Simulation summary

At the r2SCAN level, telluropalladinite (Pd9Te4) shows a 4d-projected electron count per Pd site in the occupied bands of 9.3, an EF-referenced center of mass of the occupied Pd 4d partial DOS of -2.92 eV, a 5s-projected electron count per Te site in the occupied bands of 1.7, an EF-referenced center of mass of the occupied Te 5s partial DOS of -12.49 eV, a 5p-projected electron count per Te site in the occupied bands of 4.0 and an EF-referenced center of mass of the occupied Te 5p partial DOS of -4.81 eV.
According to r2SCAN, orthorhombic Al2 Ca1 F2 O8 Sr5 (#42) has a second-order elastic constant C11 of 172 GPa, a second-order elastic constant C12 of 69.9 GPa, a second-order elastic constant C13 of 51.4 GPa, a second-order elastic constant C22 of 213 GPa, a second-order elastic constant C23 of 62.4 GPa and a second-order elastic constant C33 of 180 GPa.
At the r2SCAN level, cubic Cu4 Rh1 Ta1 (#216) shows a formation energy per atom of -0.15 eV atom⁻¹.
At the r2SCAN level, rhombohedral Mo1 Ta3 Zr2 (#166) shows a L* of 82, a redness (a*) of -2, a CIE b* of -1 and a chroma in the CIE L*a*b* colour space of 2.
At the r2SCAN level, tetragonal Rh1 Sc1 Ti1 (#129) shows a magnitude of e²qQ/h at the Ti site of 5.36 MHz, a highest zero-field quadrupole resonance frequency of the Ti nuclei of 1.15 MHz, a main component Vzz of the EFG tensor at Rh of -0.56 ×10²¹ V/m² and an EFG asymmetry (Rh) of 0.00.
According to r2SCAN, orthorhombic O5 Sn2 Zn1 (#63) has a Bader volume averaged over Zn sites of 9.9 Å³, a Bader volume averaged over Sn sites of 10.5 Å³ and a Bader volume averaged over O sites of 14.6 Å³.
According to r2SCAN, orthorhombic Mn2 Pd1 Pt3 (#26) has a saturation magnetisation μ_0M_s of 0.002 T and a spin polarization ratio at the Fermi level of -8 %.
According to r2SCAN, monoclinic Ba1 Cu2 Sb2 (#12) has a mean imaginary part of the interband dielectric function from 800 to 2500 nm of 16.
According to r2SCAN+rVV10 shifted to the HSE06 gap, cubic Cd3 Mg1 S4 (#215) has a static refractive index n(0) of 2.20, an optical dielectric constant of 4.86, an optical constant n at 589 nm of 2.32, an optical absorption edge at 1 μm⁻¹ (direct transitions only) of 2.71 eV, a theoretical optical absorption onset relative to Eg of 0.02 eV and an optical absorption edge at 10 μm⁻¹ (direct transitions only) of 3.82 eV.
According to r2SCAN, tetragonal Au1 Mn1 Zr6 (#139) has a magnetization M of 0.30 μB per atom.
According to r2SCAN + spin-orbit coupling, monoclinic C2H4N4O3S (#14) has a spin-orbit-induced spin splitting in the valence band of 0.00 meV, a spin-splitting coefficient αVB of 0.00 eV Å, a conduction-band spin splitting of 0.00 meV and a conduction-band spin-splitting coefficient α of 0.00 eV Å.
In experiments on PuCl3 (P63/m), the volume is 24.99 Å³/atom (diffraction). According to r2SCAN, hexagonal plutonium trichloride (#176) has a cell volume per atom of 25.5 Å3/atom.